Computed values

CAM-B3LYP run on RaBiO2I (C2/c) finished: theoretical widest gap in the density of states around E_F = 6.706 eV, theoretical energy gap between occupied and unoccupied states = 6.706 eV
DD-r²SCANH run on molybdenum bromide MoBr3 (Pmmn) finished: theoretical widest gap in the density of states around E_F = 3.567 eV, theoretical energy gap between occupied and unoccupied states = 3.567 eV, largest local magnetic moment (spin contribution) = 2.176 Bohr magnetons
PBE0-1/3 run on Sc3In2AlN6 (P-3m1) finished: theoretical widest gap in the density of states around E_F = 4.126 eV, theoretical energy gap between occupied and unoccupied states = 4.126 eV
HSE12 run on tetragonal YNbO4 (I41/a) finished: theoretical widest gap in the density of states around E_F = 6.062 eV, theoretical energy gap between occupied and unoccupied states = 6.062 eV [experiment: YNbO4 (C2/c): band gap 4.1 eV (powder, absorption edge and luminescence excitation)]
HSE03 run on potassium sodium actinium iodide KNa2AcI6 (R3), point defect I(i)^{0}, 30-atom supercell finished: theoretical widest gap in the density of states around E_F = 3.805 eV, theoretical energy gap between occupied and unoccupied states = 0.281 eV, total spin moment m_s of the cell = 1 Bohr magnetons, largest local magnetic moment (spin contribution) = 0.401 Bohr magnetons
GW (G0W0@r²SCAN) run on magnesium aluminum selenide MgAl2Se4 (P-42m), point defect Ga(Al), 1 in every 8 substituted finished: theoretical widest gap in the density of states around E_F = 3.438 eV, theoretical energy gap between occupied and unoccupied states = 3.438 eV
HSE06 hybrid DFT run on yttrium scandium indium nitride YSc5InN7 (R3m), point defect Y(Sc)^{0} (site 2 of 5), 42-atom supercell finished: theoretical widest gap in the density of states around E_F = 1.302 eV, theoretical energy gap between occupied and unoccupied states = 1.302 eV
HSE06+D3(BJ) run on ordered HfS0.25Se0.25Te1.5 (Pm), point defect Vac(Hf)^{0} (site 4 of 4), 24-atom supercell finished: theoretical widest gap in the density of states around E_F = 0.480 eV, theoretical energy gap between occupied and unoccupied states = 0.480 eV
HSE06+D3(BJ) run on Ti2Pt3S5Se5 (P1) finished: theoretical widest gap in the density of states around E_F = 0.783 eV, theoretical energy gap between occupied and unoccupied states = 0.783 eV
r²SCAN+D3(BJ) run on SnBi11Se9O12 (Amm2) finished: theoretical widest gap in the density of states around E_F = 0.947 eV, theoretical energy gap between occupied and unoccupied states = 0.000 eV
HSE06 hybrid DFT run on stannite Cu2CdSiTe4, point defect As(Te), 1 in every 16 substituted finished: theoretical widest gap in the density of states around E_F = 1.138 eV, theoretical energy gap between occupied and unoccupied states = 0.000 eV
DFT (PBEsol) run on ordered GaP0.625As0.375 (P1), point defect Ge(As) (site 3 of 3), 1 in every 6 substituted finished: theoretical widest gap in the density of states around E_F = 0.797 eV, theoretical energy gap between occupied and unoccupied states = 0.000 eV
HSEsol run on M'-LuTaO4 (P2/c) finished: theoretical widest gap in the density of states around E_F = 5.581 eV, theoretical energy gap between occupied and unoccupied states = 5.581 eV
HSE06 hybrid DFT run on Ge11Si (P-4m2) finished: theoretical widest gap in the density of states around E_F = 0.803 eV, theoretical energy gap between occupied and unoccupied states = 0.803 eV
HSE06 hybrid DFT run on ordered Ga0.125Al0.875P0.875As0.125 (Cm), point defect Vac(P)^{0} (site 7 of 7), 32-atom supercell finished: theoretical widest gap in the density of states around E_F = 0.846 eV, theoretical energy gap between occupied and unoccupied states = 0.000 eV
HSE06 hybrid DFT run on zinc selenide ZnSe (Cm), point defect Cd(Zn) (site 3 of 6), 1 in every 18 substituted finished: theoretical widest gap in the density of states around E_F = 2.346 eV, theoretical energy gap between occupied and unoccupied states = 2.346 eV [experiment: undoped ZnSe (F-43m): band gap 2.6 eV (0 K)]
optPBE-vdW run on calcium tungsten oxide CaWO4 (C2/c), point defect Nb(W), 1 in every 4 substituted finished: theoretical widest gap in the density of states around E_F = 3.731 eV, theoretical energy gap between occupied and unoccupied states = 0.000 eV
r²SCAN+rVV10 run on ordered W0.25Mo0.75S0.25Se1.75 (Pm) finished: theoretical widest gap in the density of states around E_F = 0.994 eV, theoretical energy gap between occupied and unoccupied states = 0.994 eV
DFT-LDA run on ordered ZnS0.6Se0.4 (R3m), point defect P(S) (site 2 of 3), 11.1% P-doped (remark: doubtful) finished: theoretical widest gap in the density of states around E_F = 1.341 eV
HISS run on cobalt aluminum chloride CoAlCl6, 2D slab finished: theoretical widest gap in the density of states around E_F = 4.255 eV, theoretical energy gap between occupied and unoccupied states = 4.255 eV
HSE06 hybrid DFT run on ZrBrCl, neutral Cl-on-Br antisite in a sheet, 36-atom cell finished: theoretical widest gap in the density of states around E_F = 1.513 eV, theoretical energy gap between occupied and unoccupied states = 1.513 eV
mBEEF run on ZnCrPO5 (P-1) finished: theoretical widest gap in the density of states around E_F = 2.104 eV, theoretical energy gap between occupied and unoccupied states = 2.104 eV
HSE06 hybrid DFT run on zircon-type ScVO4 (I41/amd), point defect Sb(Sc), 1 in every 6 substituted finished: theoretical widest gap in the density of states around E_F = 2.647 eV, theoretical energy gap between occupied and unoccupied states = 2.647 eV [experiment: undoped ScVO4 (I41/amd): optical gap 3.49 eV (77 K, lowest band of the luminescence excitation spectrum)]
DFT-LDA run on matlockite-type CaHCl, point defect Vac(Ca)^{0}, 48-atom supercell finished: theoretical widest gap in the density of states around E_F = 3.115 eV, theoretical energy gap between occupied and unoccupied states = 0.000 eV